Calculated properties

DFT (r2SCAN) predicts that Re$_3$Pt$_{12}$Cu (P4/mmm, no. 123) has a lattice constant a of 3.903 Å, a c of 15.65 Å, a crystallographic density D$_x$ of 20.64 g/cm^3, an average nearest-neighbor distance ⟨d$_{NN}$⟩ of 2.736 Å, a smallest first-neighbour distance of platinum of 2.698 Å and a distance from platinum to the furthest atom in its first coordination sphere of 2.825 Å.

hybrid DFT (HSE06) predicts that stannite Cu$_2$HgGeS$_4$ (I$\bar{4}$2m, no. 121) ((110) plane strained biaxially by -2%) has a lattice constant a of 5.507 Å, a c of 10.39 Å, a crystallographic density D$_x$ of 5.574 g/cm^3, an average nearest-neighbor distance ⟨d$_{NN}$⟩ of 2.286 Å, a smallest first-neighbour distance of mercury of 2.536 Å and a distance from mercury to the furthest atom in its first coordination sphere of 2.557 Å. Experimentally, unstrained Cu2HgGeS4 (I-42m) has a = 5.487, c = 10.542 Å (diffraction). Experimentally, unstrained Cu2HgGeS4 (tetragonal, low-temperature modification, I-42m) has a density of 5.5339 g/cm³ (X-ray density).

DFT (r2SCAN) gives Ag2CdSnSTe3 (Cc) a lattice constant a of 12.43 Å, a unit-cell edge length b of 9.031 Å, a c of 8.934 Å, a crystallographic density D$_x$ of 5.706 g/cm^3, an average nearest-neighbor distance ⟨d$_{NN}$⟩ of 2.621 Å and a ∠(a, c) of the conventional cell of 90.94 degrees.

hybrid DFT (HSE06) predicts that HfV$_2$WO$_{10}$ (P4, no. 75) (under 10 GPa pressure) has a lattice constant a of 6.460 Å, a c of 3.910 Å, a crystallographic density D$_x$ of 6.352 g/cm^3 and an average nearest-neighbor distance ⟨d$_{NN}$⟩ of 1.725 Å.

DFT (r2SCAN) predicts that MgZn3O4 (Cm) has a lattice constant a of 11.80 Å, a unit-cell edge length b of 3.255 Å, a c of 5.614 Å, a crystallographic density D$_x$ of 4.981 g/cm^3, an average nearest-neighbor distance ⟨d$_{NN}$⟩ of 1.968 Å and a ∠(a, c) of the conventional cell of 118.4 degrees.

DFT (r2SCAN) gives Pd$_3$Ag$_2$Sn (Cmmm, no. 65) a lattice constant a of 4.273 Å, a unit-cell edge length b of 12.43 Å, a c of 3.732 Å, a crystallographic density D$_x$ of 10.95 g/cm^3 and an average nearest-neighbor distance ⟨d$_{NN}$⟩ of 2.764 Å.

DFT (PBEsol) predicts that Sr$_2$FeMoSe$_6$ (Fm$\bar{3}$m, no. 225) has a lattice constant a of 9.825 Å, a crystallographic density D$_x$ of 5.609 g/cm^3 and an average nearest-neighbor distance ⟨d$_{NN}$⟩ of 2.638 Å.

DFT (r2SCAN) gives WFeB$_2$ (Pnma, no. 62) (-1% uniaxial deformation along [001]) a lattice constant a of 5.223 Å, a unit-cell edge length b of 3.201 Å, a c of 8.701 Å, a crystallographic density D$_x$ of 11.93 g/cm^3, an average nearest-neighbor distance ⟨d$_{NN}$⟩ of 1.969 Å and a smallest first-neighbour distance of iron of 2.010 Å.

hybrid DFT (HSE06) gives InFeTa$_2$O$_8$ (Cm, no. 8) a lattice constant a of 12.93 Å, a unit-cell edge length b of 3.862 Å, a c of 6.803 Å, a crystallographic density D$_x$ of 6.765 g/cm^3, an average nearest-neighbor distance ⟨d$_{NN}$⟩ of 1.924 Å and a ∠(a, c) of the conventional cell of 107.3 degrees.

DFT (r2SCAN) predicts that Mn2Pd12BiSb (I4/mmm) (spins ferromagnetic) has a lattice constant a of 5.656 Å, a c of 15.85 Å, a crystallographic density D$_x$ of 11.25 g/cm^3 and an average nearest-neighbor distance ⟨d$_{NN}$⟩ of 2.782 Å.

DFT (r2SCAN) predicts that HfTi$_4$N$_5$ (Immm, no. 71) (+1% uniaxial deformation along [010]) has a lattice constant a of 3.040 Å, a unit-cell edge length b of 4.351 Å, a c of 15.20 Å, a crystallographic density D$_x$ of 7.270 g/cm^3, an average nearest-neighbor distance ⟨d$_{NN}$⟩ of 2.129 Å and a smallest first-neighbour distance of titanium of 2.108 Å.

DFT (r2SCAN) predicts that Rb$_4$O$_8$ICl$_3$ (Imm2, no. 44) (+2% uniaxial deformation along [010]) has a lattice constant a of 6.396 Å, a unit-cell edge length b of 15.98 Å, a c of 6.493 Å, a crystallographic density D$_x$ of 3.518 g/cm^3, an average nearest-neighbor distance ⟨d$_{NN}$⟩ of 1.976 Å and a smallest first-neighbour distance of oxygen of 1.574 Å.

rVV10 predicts that C$_{30}$H$_{12}$O$_4$ (P$\bar{1}$, no. 2) (under 4 GPa pressure) has a lattice constant a of 8.518 Å, a unit-cell edge length b of 9.105 Å, a c of 11.30 Å, a crystallographic density D$_x$ of 1.914 g/cm^3, an average nearest-neighbor distance ⟨d$_{NN}$⟩ of 1.219 Å and a smallest first-neighbour distance of carbon of 1.079 Å. As measured, C30H12O4 (P-1) has a = 9.009, b = 9.437, c = 12.056 Å (single crystal, 298 K, synchrotron single-crystal X-ray diffraction, on the paper's own axes).

r²SCAN+rVV10 predicts that HfTaTeSSe$_2$ (Pm, no. 6) has a lattice constant a of 6.287 Å, a unit-cell edge length b of 3.620 Å, a c of 25.32 Å, a crystallographic density D$_x$ of 7.803 g/cm^3, an average nearest-neighbor distance ⟨d$_{NN}$⟩ of 2.604 Å and a ∠(a, c) of the conventional cell of 90.06 degrees.

HSE06+D3 gives C$_{16}$H$_4$Br$_4$N$_4$ (P$\bar{1}$, no. 2) a lattice constant a of 6.085 Å, a unit-cell edge length b of 6.069 Å, a c of 11.33 Å, a crystallographic density D$_x$ of 2.385 g/cm^3, an average nearest-neighbor distance ⟨d$_{NN}$⟩ of 1.338 Å and a smallest first-neighbour distance of bromine of 1.872 Å.

hybrid DFT (HSE06) predicts that BiMoN3 (Ama2) (-2% uniaxial strain along [100]) has a lattice constant a of 3.687 Å, a unit-cell edge length b of 14.49 Å, a c of 5.764 Å, a crystallographic density D$_x$ of 7.483 g/cm^3, an average nearest-neighbor distance ⟨d$_{NN}$⟩ of 1.929 Å and a smallest first-neighbour distance of nitrogen of 1.779 Å.

DFT (PBEsol) predicts that MnZn$_7$ (R$\bar{3}$m, no. 166) has a lattice constant a of 5.348 Å, a c of 13.09 Å, a crystallographic density D$_x$ of 7.879 g/cm^3 and an average nearest-neighbor distance ⟨d$_{NN}$⟩ of 2.672 Å.

r²SCAN+D3(BJ) gives C$_{12}$H$_9$NOS$_2$ (P2$_1$/c, no. 14) (under 2 GPa pressure) a lattice constant a of 6.692 Å, a unit-cell edge length b of 6.704 Å, a c of 21.31 Å, a crystallographic density D$_x$ of 1.719 g/cm^3, an average nearest-neighbor distance ⟨d$_{NN}$⟩ of 1.202 Å and a smallest first-neighbour distance of hydrogen of 1.072 Å.

DFT (PBEsol) gives Co$_2$Al$_5$ (R$\bar{3}$m, no. 166) (spin-unpolarized) a lattice constant a of 2.753 Å, a c of 43.68 Å, a crystallographic density D$_x$ of 4.392 g/cm^3 and an average nearest-neighbor distance ⟨d$_{NN}$⟩ of 2.524 Å. Experiment gives Co2Al5 (P63/mmc) a density of 4.329 g/cm³ (X-ray).

DFT (r2SCAN) gives V5Ru2Fe (I4/mmm) (+1% uniaxial strain along [001]) a lattice constant a of 4.146 Å, a c of 11.95 Å, a crystallographic density D$_x$ of 8.294 g/cm^3, an average nearest-neighbor distance ⟨d$_{NN}$⟩ of 2.532 Å, a smallest first-neighbour distance of vanadium of 2.516 Å and a distance from vanadium to the furthest atom in its first coordination sphere of 3.120 Å.

HSE06+D3 gives P (phosphorus) (R$\bar{3}$m, no. 166) a lattice constant a of 8.402 Å, a c of 11.17 Å, a crystallographic density D$_x$ of 1.807 g/cm^3, an average nearest-neighbor distance ⟨d$_{NN}$⟩ of 2.177 Å, a smallest first-neighbour distance of phosphorus of 2.177 Å and a distance from phosphorus to the furthest atom in its first coordination sphere of 2.178 Å. When P (yellow, I-43m) is measured, the density is 1.83 g/cm³ (288 to 293 K).

DFT (r2SCAN) predicts that wadsleyite (magnesium orthosilicate) (Imma, no. 74) ((001) plane strained biaxially by +2.4%) has a lattice constant a of 5.831 Å, a unit-cell edge length b of 11.70 Å, a c of 8.093 Å, a crystallographic density D$_x$ of 3.384 g/cm^3, an average nearest-neighbor distance ⟨d$_{NN}$⟩ of 1.793 Å and a smallest first-neighbour distance of silicon of 1.646 Å. In experiments on Mg2SiO4 (Imma), a = 5.698, b = 11.462, c = 8.257 Å (diffraction, on the paper's own axes). In experiments on unstrained Mg2SiO4 (β, wadsleyite, Imma), the density is 3.477 g/cm³ (calculated from X-ray cell).

DFT (r2SCAN) gives In7AsSb6 (I-4m2) a lattice constant a of 4.599 Å, a c of 45.31 Å, a crystallographic density D$_x$ of 5.577 g/cm^3 and an average nearest-neighbor distance ⟨d$_{NN}$⟩ of 2.804 Å.

DFT (r2SCAN) predicts that Sr$_2$Ag$_2$CoO$_2$Se$_2$ (I4/mmm, no. 139) has a lattice constant a of 4.083 Å, a c of 19.66 Å, a crystallographic density D$_x$ of 6.483 g/cm^3 and an average nearest-neighbor distance ⟨d$_{NN}$⟩ of 2.493 Å. Experimentally, Sr2Ag2CoO2Se2 (I4/mmm) has a = 4.102, c = 19.427 Å (298 K, powder neutron diffraction).

DFT (r2SCAN) gives Nb2PtPd3 (Pmm2) a lattice constant a of 2.825 Å, a unit-cell edge length b of 3.938 Å, a c of 8.445 Å, a crystallographic density D$_x$ of 12.38 g/cm^3, an average nearest-neighbor distance ⟨d$_{NN}$⟩ of 2.788 Å and a smallest first-neighbour distance of platinum of 2.789 Å.

DFT (r2SCAN) gives Sn2TiO4 (P42/mbc) (+3% uniaxial strain along [110]) a lattice constant a of 8.641 Å, a c of 5.910 Å, a crystallographic density D$_x$ of 5.261 g/cm^3, an average nearest-neighbor distance ⟨d$_{NN}$⟩ of 2.017 Å, a smallest first-neighbour distance of titanium of 1.971 Å and a distance from titanium to the furthest atom in its first coordination sphere of 2.003 Å. Experimentally, unstrained Sn2TiO4 (P42/mbc) has a = 8.492, c = 5.923 Å (X-ray diffraction).

hybrid DFT (HSE06) gives Cd$_4$HgZnTe$_6$ (P3m1, no. 156) (+2% uniaxial deformation along [0001]) a lattice constant a of 4.559 Å, a c of 23.07 Å, a crystallographic density D$_x$ of 5.923 g/cm^3, an average nearest-neighbor distance ⟨d$_{NN}$⟩ of 2.803 Å, a smallest first-neighbour distance of tellurium of 2.695 Å and a distance from tellurium to the furthest atom in its first coordination sphere of 2.869 Å.

DFT (PBEsol) predicts that PrTeCl (P4/nmm, no. 129) has a lattice constant a of 4.398 Å, a c of 8.120 Å, a crystallographic density D$_x$ of 6.426 g/cm^3 and an average nearest-neighbor distance ⟨d$_{NN}$⟩ of 3.028 Å.

DFT (PBEsol) gives SrV$_{10}$O$_{15}$ (Cmce, no. 64) (+1% uniaxial deformation along [010]) a lattice constant a of 11.35 Å, a unit-cell edge length b of 9.625 Å, a c of 9.282 Å, a crystallographic density D$_x$ of 5.484 g/cm^3, an average nearest-neighbor distance ⟨d$_{NN}$⟩ of 1.955 Å and a smallest first-neighbour distance of oxygen of 1.876 Å. In the lab, SrV10O15 (Cmce) shows a = 11.574, b = 9.915, c = 9.324 Å (diffraction, on the paper's own axes).

DFT (r2SCAN) predicts that RhSn$_2$ (Fddd, no. 70) has a lattice constant a of 5.340 Å, a unit-cell edge length b of 10.29 Å, a c of 17.58 Å, a crystallographic density D$_x$ of 9.360 g/cm^3, an average nearest-neighbor distance ⟨d$_{NN}$⟩ of 2.718 Å and a shortest Rh–X distance (X any atom) of 2.687 Å. In the lab, RhSn2 (CoGe2 type) shows a density of 9.39 g/cm³ (low-temperature form).

hybrid DFT (HSE06) gives IrAuS$_4$ (P2/m, no. 10) a lattice constant a of 4.534 Å, a unit-cell edge length b of 3.551 Å, a c of 7.023 Å, a crystallographic density D$_x$ of 7.601 g/cm^3, an average nearest-neighbor distance ⟨d$_{NN}$⟩ of 2.279 Å and a ∠(a, c) of the conventional cell of 91.11 degrees.

DFT (PBEsol) gives Ca$_2$Co$_2$N$_3$ (C2/m, no. 12) (under 15 GPa pressure) a lattice constant a of 9.594 Å, a unit-cell edge length b of 3.158 Å, a c of 5.343 Å, a crystallographic density D$_x$ of 5.142 g/cm^3, an average nearest-neighbor distance ⟨d$_{NN}$⟩ of 1.952 Å and a smallest first-neighbour distance of cobalt of 1.803 Å.